Calculations on cubic TiCo4Cu (space group F-43m) with EAM (force field) yield a shear modulus (Hill average) of 61.51 GPa, a Young's modulus (Hill average) of 162.5 GPa, an elastic constant C11 of 214.2 GPa, an elastic constant C12 of 119.9 GPa, an elastic constant C44 of 73.49 GPa and a Poisson's ratio (Hill average) of 0.321.
With PET-OMAD-S (machine-learned potential), we obtain for monoclinic Ta2Nb4As3Sb3 (space group Cm) a shear modulus (Hill average) of 71.12 GPa, a Young's modulus (Hill average) of 184.3 GPa, a Poisson's ratio (Hill average) of 0.296, a longitudinal speed of sound in a polycrystal of 5.041 km/s, a transverse speed of sound in a polycrystal of 2.715 km/s and an elastic Debye temperature of 338.3 K.
With SevenNet-l3i5 (machine-learned potential), we obtain for rhombohedral Mg4Au3Sn (space group R-3m) a shear modulus (Hill average) of 6.86 GPa, a Young's modulus (Hill average) of 19.91 GPa, an elastic constant C11 of 86.40 GPa, an elastic constant C12 of 65.56 GPa, an elastic constant C13 of 55.91 GPa and an elastic constant C33 of 87.16 GPa.
With PET-MAD-S 1.6 (machine-learned potential), we obtain for orthorhombic Mg5S3Se2 (space group Immm) a shear modulus (Hill average) of 50.79 GPa, a Young's modulus (Hill average) of 123.7 GPa, a Poisson's ratio (Hill average) of 0.218, a longitudinal speed of sound in a polycrystal of 6.513 km/s, a transverse speed of sound in a polycrystal of 3.912 km/s and an elastic Debye temperature of 484.5 K.
Calculations on RbAlS2 (space group P42/m) with PET-OMat-S+D3(BJ) (machine-learned potential) yield a shear modulus (Hill average) of 5.26 GPa, a Young's modulus (Hill average) of 13.60 GPa, an energy relative to the Immm structure of 51.03 meV/atom, a Poisson's ratio (Hill average) of 0.293, a longitudinal speed of sound in a polycrystal of 3.002 km/s and a transverse speed of sound in a polycrystal of 1.625 km/s.
With MACE-MPA-0 (machine-learned potential), we obtain for tetragonal Ta5Os (space group P4/mmm) a shear modulus (Hill average) of 72.88 GPa, a Young's modulus (Hill average) of 200.2 GPa, an elastic constant C11 of 360.7 GPa, an elastic constant C12 of 244.1 GPa, an elastic constant C13 of 203.8 GPa and an elastic constant C33 of 351.1 GPa.
With MACE-MPA-0 (machine-learned potential), we obtain for CoIrPt4 (space group Cmmm) a shear modulus (Hill average) of 96.93 GPa, a Young's modulus (Hill average) of 259.2 GPa, a Poisson's ratio (Hill average) of 0.337, a longitudinal speed of sound in a polycrystal of 4.523 km/s, a transverse speed of sound in a polycrystal of 2.241 km/s and an elastic Debye temperature of 305.1 K.
Calculations on monoclinic tantalum pentoxide (space group C2/m) with r2SCAN+D3(BJ) yield a shear modulus (Hill average) of 61.67 GPa, a Young's modulus (Hill average) of 169.5 GPa, a Poisson's ratio (Hill average) of 0.375, a longitudinal speed of sound in a polycrystal of 6.367 km/s, a transverse speed of sound in a polycrystal of 2.850 km/s and an elastic Debye temperature of 399.0 K. In the lab, Ta2O5 (phase not stated) shows a shear modulus of 58 GPa (effective C44 of textured sputtered film, surface acoustic waves), a Young's modulus of 116 GPa (film, ion-beam sputtered, 150 nm on fused silica, nanoindentation continuous stiffness), a Poisson's ratio of 0.29 (film), a longitudinal speed of sound of 4.8 km/s (textured polycrystalline sputtered film) and a transverse speed of sound of 2.6 km/s (textured polycrystalline sputtered film).
Calculations on wurtzite InSb (space group P63mc) with PET-OMat-S+D3(BJ) (machine-learned potential) yield a shear modulus (Hill average) of 16.69 GPa, a Young's modulus (Hill average) of 43.62 GPa, an elastic constant C11 of 61.39 GPa, an elastic constant C12 of 31.42 GPa, an elastic constant C13 of 18.25 GPa and an elastic constant C33 of 80.81 GPa. Measurements on InSb (F-43m) find a shear modulus of 22.1 GPa (isotropic average of measured elastic constants). Measurements on InSb (zincblende, F-43m) find a Young's modulus of 61.9 GPa (isotropic polycrystal average).
Calculations on monoclinic Nb2V2Cr6CoNi (space group P2/m) with MACE-MPA-0 (machine-learned potential) yield a shear modulus (Hill average) of 71.25 GPa, a Young's modulus (Hill average) of 189.7 GPa, a Poisson's ratio (Hill average) of 0.331, a longitudinal speed of sound in a polycrystal of 6.079 km/s, a transverse speed of sound in a polycrystal of 3.055 km/s and an elastic Debye temperature of 433.8 K.
Calculations on monoclinic BeCuGaTe3 (space group Cc) with MACE-MPA-0+D3(BJ) (machine-learned potential) yield a shear modulus (Hill average) of 27.33 GPa, a Young's modulus (Hill average) of 71.09 GPa, a Poisson's ratio (Hill average) of 0.301, a longitudinal speed of sound in a polycrystal of 4.091 km/s, a transverse speed of sound in a polycrystal of 2.184 km/s and an elastic Debye temperature of 247.2 K.
With r2SCAN+rVV10, we obtain for trigonal iron(III) iodide (space group P-31m) a shear modulus (Hill average) of 8.62 GPa, a Young's modulus (Hill average) of 21.55 GPa, an elastic constant C11 of 41.10 GPa, an elastic constant C12 of 10.42 GPa, an elastic constant C13 of 3.02 GPa and an elastic constant C33 of 22.54 GPa.